Simulation summary

compound; space group; system; method; remark; result; measured
Sc2B2SbP3; Fmm2, #42; -; r²SCAN; doubtful: it includes the strain energy of another functional's geometry; formation energy -0.24 eV per atom; -
HfVTi2O8; Cmmm; +1.6% uniaxial strain along [100]; vdW-DF-C09; -; largest spin moment on one atom 0.827 μB; -
aluminum indium gallium oxide (Al2InGaO6); P-6m2, #187; -; GGA-PBE; -; formation energy -2.00 eV per atom; -
niobium titanium oxide (NbTi3O8); P2/m, #10; -; GGA-PBEsol; -; energy relative to the C2/m structure -1.48 meV/atom; -
barium silver cobalt fluoride (BaAgCoF6); Cc, #9; -; PBE+U; -; "lattice constant a 5.851 Å; lattice constant b 10.19 Å; lattice constant c 10.56 Å; β of the conventional cell 90.00 °"; -
HgCd7S6Te2; P3m1, #156; -; Stillinger-Weber (force field); -; volume 26.9 Å³ per atom; -
InGaPSb; P3m1, #156; (0001) plane strained biaxially by -1.2%; LDA; without LO-TO splitting; highest zone-center phonon 343 cm⁻¹; -
potassium thallium vanadium fluoride (KTl2VF6); P-1, #2; -; PBE+U; -; largest spin moment on one atom 1.890 μB; -
HgZnF4; I41/amd; -; HSE06@PBE; -; theoretical smallest direct gap 3.585 eV; -
HfSSe; P2/m, #10; (100) plane strained biaxially by -3%; rev-vdW-DF2; without LO-TO splitting; highest zone-center phonon 321 cm⁻¹; -
lead zirconium tin oxide (Pb2ZrSnO6); P4mm, #99; (110) plane strained biaxially by +1%; PET-MAD-S 1.6 (machine-learned potential); -; "energy relative to the unstrained cell 2.293 meV/atom; mean in-plane stress, positive in tension 2.541 GPa"; -
Ca2TiSiO6; Fm-3m; -; rigid-ion Morse (force field); -; volume 10.5 Å³ per atom; volume 10.17 Å³/atom (diffraction)
Ge5SiN8; I-4, #82; -; LDA; -; electron effective mass 0.28 electron masses; -
In3GaP2As2; P-4m2; -; PBE+D3; -; volume 26.1 Å³ per atom; -
Zn3HgS2Se2; Cm, #8; -; PET-OMat-S (machine-learned potential); -; "shear modulus (Hill average) 23.94 GPa; Young's modulus (Hill average) 62.87 GPa; Poisson's ratio (Hill average) 0.313; longitudinal speed of sound in a polycrystal 4.011 km/s; transverse speed of sound in a polycrystal 2.092 km/s; elastic Debye temperature 243.4 K"; -
hexagonal VB2; -; -; r²SCAN; -; lowest optical phonon at the zone centre (negative if imaginary) 480.3 cm⁻¹; -
GaVC2; P3m1; -2.25% uniaxial strain along [0001]; GGA-PBE; -; electron effective mass 4.29 electron masses; -
Al2Cu; P-3m1; +1% uniaxial strain along [1-100]; GGA-PBEsol; -; "density of states within about 0.2 eV of the Fermi level 0.243 states/eV per atom; mean Fermi velocity 10.02 10⁵ m/s; energy relative to the unstrained cell 0.359 meV/atom; uniaxial stress, positive in tension 1.127 GPa"; -
intermetallic NiFe; P4/nmm, #129; input geometry: Cmme, No. 67; PET-OMat-S (machine-learned potential); -; energy relative to the P4/nmm structure 0.00 meV/atom; -
LuYTa2O8; C2; -; r²SCAN; doubtful; electron effective mass 1.47 electron masses; -
TaPtSe2Te2; P2/m, #10; -; r²SCAN+rVV10; -; density of states within about 0.2 eV of the Fermi level 0.585 states/eV per atom; -
ReSeS; -; two-dimensional structure; GGA-PBE; -; formation energy -0.19 eV per atom; -
GeSi5N8; Pm, #6; (010) plane strained biaxially by +2.4%; HSE06@PBE; -; theoretical smallest direct gap 5.101 eV; -
Ge2SeTe; R-3m, #166; -; GGA-PBEsol; -; formation energy -0.16 eV per atom; -
Na6ZnTl2; C2/m; -; RPBE; -; density of states within about 0.2 eV of the Fermi level 0.406 states/eV per atom; -
intermetallic Pd5CoSn2; Pmm2, #25; 2.5 GPa; GGA-PBEsol; -; magnetic moment 0.21 μB per atom; -
rock-salt GaP; -; -; GGA-PBEsol; -; bulk modulus 93 GPa; GaP (F-43m): bulk modulus 89.3 GPa
α-quartz SiO2; P3221, #154; (0001) plane strained biaxially by -0.8%; GGA-PBEsol; -; volume 11.9 Å³ per atom; unstrained SiO2 (P3121): volume 12.56 Å³/atom (diffraction)
intermetallic Co2RuNi; P-6m2, #187; -; GGA-PBE; not the ground state; magnetic moment 0.87 μB per atom; -
InGa2BN4; Cm; at 5 GPa; LAK; -; electron effective mass 0.25 electron masses; -
molybdenum telluride (MoTe2); -; two-dimensional structure, +3.6% equibiaxial in-plane strain; GGA-PBE; -; lowest optical phonon at the zone centre (negative if imaginary) 111.1 cm⁻¹; -
As2O3; P-3m1, #164; -; PET-MAD-S 1.6 (machine-learned potential); -; volume 11.6 Å³ per atom; As2O3 (P21/c): volume 15.30 Å³/atom (diffraction)